DFT results

We ran PET-OMat-S (machine-learned potential) on Hg2PBr (R3m) and found that its formation enthalpy is -0.1 eV per atom.

We ran GGA-PBEsol on monoclinic ordered Sc0.25In0.5Al0.25N(010) (Cm) (thickness t = 5.1 Å) and found that its ionization energy is 4.9 eV.

As measured, the (110) surface of GaAs (F-43m) has an ionisation energy of 5.4 eV (single crystal, (110) face, cleaved surface, photoelectric yield spectra). When the (110) surface of zinc-blende GaAs (F-43m) (8.0 Å film) is calculated with WC, the ionization energy is 5.0 eV.

We ran revPBE on phosphorus substituting for tellurium (next to 1 Hf and 2 Pt) in a sheet of HfPtSe3Te (with 25% phosphorus) and found that its DOS within ~0.4 eV of EF is 0.173 states/eV per atom.

When a freestanding sheet of monoclinic ordered Bi2S1.5Te1.5 (C2/m) (1 layer thick) is calculated with r2SCAN+D4, the ionization energy is 5.9 eV.

We ran PBE+D3(BJ) on orthorhombic Ga2AlP3(010) (Imm2) (thickness t = 17.5 Å) and found that its calculated smallest direct gap is 1.756 eV.

When a (001) slab of tetragonal iron trigallide (FeGa3) (P42/mnm) (thickness t = 16.4 Å) is calculated with PET-OMat-S (machine-learned potential), the γ_surf is 1.5 J m-2.

When rhombohedral CdZn5O6 (R3) is calculated with r²SCAN (remark: doubtful: it includes the strain energy of another functional's geometry), the formation enthalpy is -1.6 eV per atom.

When orthorhombic ordered W0.5Mo1.5N (Pmm2) is calculated with GGA-PBE, the DOS within ~0.4 eV of EF is 0.606 states/eV per atom.

We ran PET-MAD-S 1.6 (machine-learned potential) on hexagonal Tl3Br2I (P-6m2) and found that its K0 is 17 GPa.

Experimentally, NaBaBi (P-62m) has a volume of 36.16 Å³/atom (diffraction). When hexagonal NaBaBi (P-62m) is calculated with SevenNet-l3i5 (machine-learned potential), the V/N is 38 A^3/atom.

When lead substituting for bismuth in hexagonal Ni2AsBi (P-6m2) (substituted fraction x = 1/8) is calculated with GGA-PBE, the DOS within ~0.4 eV of EF is 0.593 states/eV per atom.

We ran GGA-PBEsol on a neutral nitrogen vacancy defect in rock-salt titanium nitride (Fm-3m) (32-atom simulation cell) and found that its average nearest-neighbor outward relaxation at the defect site is 0.089 Å and its maximum displacement of a host atom from its unrelaxed position is 0.089 Å.

We ran r²SCAN on gallium substituting for germanium in monoclinic TiVSiGe (Pm) (-0.8% biaxial strain in the (010) plane (indexed on the ordered cell), 1 in 6) (remark: doubtful: it includes the strain energy of another functional's geometry) and found that its substitution energy is -0.2 eV.

We ran rev-vdW-DF2 on As3P (R-3m) and found that its C44 is 47.05 GPa, its enthalpy of mixing ΔH_mix with respect to pure R-3m arsenic and R-3m phosphorus is 23.02 meV/atom, its Poisson's ratio νH in the Hill approximation is 0.223, its aggregate compressional wave velocity VP is 4.320 km/s, its isotropic aggregate VS is 2.581 km/s and its θD from the mean sound velocity is 308.9 K.

When substitutional antimony in cubic germanium (Ge) (Ia-3) (with 12.5% antimony) is calculated with GGA-PBEsol, the unit-cell parameter a is 7.081 Å, the mean dopant–neighbour distance over the 4 closest atoms is 2.729 Å and the ΔV/V (per-atom volumes) is 5.749 %.

We ran DFT-LDA on a (100) slab of orthorhombic silver copper sulfide (AgCuS) (Cmcm) (thickness t = 7.8 Å) and found that its electron affinity is 4.3 eV.

When trigonal CaBe2As2(11-20) (P-3m1) (thickness t = 7.6 Å) is calculated with HSE, the ionization energy is 4.4 eV.

We ran GGA-PBE on Re substituting for Nb in SbNbTe4 (P2/m) (1 in 4) and found that its DOS within ~0.4 eV of EF is 0.500 states/eV per atom.

We ran PW91 on tin substituting for titanium in tetragonal Ti2HfCN2 (I4/mmm) (substituted fraction x = 1/10) (remark: doubtful: it includes the strain energy of another functional's geometry) and found that its substitution energy is 6.2 eV.

Experiment gives GaAlO3 (alloy, R-3c) a band gap of 6.45 eV (film, XPS energy-loss onset). We ran GGA-PBEsol on a neutral O vacancy (site 4 of 6) in GaAlO3 (P1) (30-atom cell) and found that its calculated largest gap near EF is 2.222 eV and its calculated HOMO-LUMO energy gap ΔEHL is 2.222 eV.

When the (100) surface of Al2AsSb (P-4m2) (6.4 Å film) is calculated with GGA-PBE (remark: doubtful), the workfunction is 4.9 eV.

When a neutral titanium vacancy defect in rhombohedral TiTaC2 (R-3m) (28-atom host supercell, chemical potentials taken from the elemental phases) is calculated with MACE-MPA-0 (machine-learned potential), the formation enthalpy is 6.1 eV.

When hexagonal NaBaP(10-10) (P-62m) (thickness t = 13.6 Å) is calculated with PW91, the calculated VBM–CBM gap is 0.8 eV.